First-principles data

Q: What does HSE06@PBE give for an ultrathin sheet of cadmium chloride (CdCl2) (R-3m) (1 layer)?
A: The computed band gap is 5.31 eV.
Experimentally, bulk CdCl2 (R-3m) has a band gap of 6.4 eV (single crystal, near-normal-incidence reflectance).

Q: What does r²SCAN+D3(BJ)-ATM give for a neutral vacancy on the N sublattice (site 1 of 4) in Hf7ZrN8 (P-1) (32-atom cell)?
A: The D(E) averaged from about 0.4 eV below to about 0.4 eV above E_F is 0.302 states/eV per atom.

Task: estimate the HSE06 hybrid DFT result for Y5Sc4Rh4 (I4/m).
Answer: computed band gap 0.00 eV

Task: estimate the DFT (PBEsol) result for CrNbCN (R3m).
Answer: lowest zone-center optical phonon frequency (negative if imaginary) 189.9 cm⁻¹

Task: estimate the HISS result for the (110) surface of zinc cyanamide (ZnCN2) (I-42d) (15.5 Å film).
Answer: EA 2.29 eV

Task: estimate the HSE06 hybrid DFT result for Ag substituting for Sr (4-fold site) in SrHfO3 (Cmcm) (1 in 8).
Answer: computed largest E_g near the Fermi energy 4.085 eV, computed E_LUMO − E_HOMO 1.491 eV, net magnetic moment of the simulation cell (spin only) 1 μ_B and largest local spin magnetic moment μ_spin 0.380 μ_B
As measured, undoped SrHfO3 (cubic perovskite, Pm-3m) has a band gap of 6.1 eV.

Q: What does DFT (PBEsol) give for substitutional Zn on the Ni site in Zr5NiSb3 (P6_3/mcm) (1 in 4)?
A: The D(E) averaged from about 0.4 eV below to about 0.4 eV above E_F is 0.623 states/eV per atom.

Q: What does DFT-LDA give for a neutral Sb vacancy in In5As3Sb2 (C2/m) (30-atom cell, from the pure elements) (remark: doubtful: it includes the strain energy of another functional's geometry)?
A: The formation enthalpy is 0.28 eV.